{"compound": "CoAg₃Cu₂Sn₆", "space_group": "P3̄m1", "method": "DFT (r2SCAN)", "calculated energy band gap [eV]": 0.00}
{"compound": "wurtzite lithium chloride", "system": "+3% shear deformation between [0001] and [112̄0]", "method": "PET-MAD-S 1.6 (machine-learned potential)", "remark": "without LO-TO splitting", "highest optical phonon frequency at Γ [cm-1]": 372, "lab value": "LiCl (Fm-3m): highest zone-centre phonon = 201 cm⁻¹ (film, far-infrared transmission)"}
{"compound": "Sc₃AlN₄", "space_group": "R3̄m", "method": "MACE-MPA-0 (machine-learned potential)", "elastic stiffness c44 [GPa]": 138.7, "polycrystalline Poisson's ratio ν (Hill average)": 0.217, "longitudinal sound speed in the polycrystalline material [km s⁻¹]": 9.888, "transverse acoustic velocity vT in polycrystalline form [km s⁻¹]": 5.941, "θD from elastic constants [K]": 886.6}
{"compound": "LaYAl2O6", "space_group": "P4/mmm", "system": "+1.5% shear strain between [110] and [001]", "method": "DFT (r2SCAN)", "me* [mₑ]": 0.52}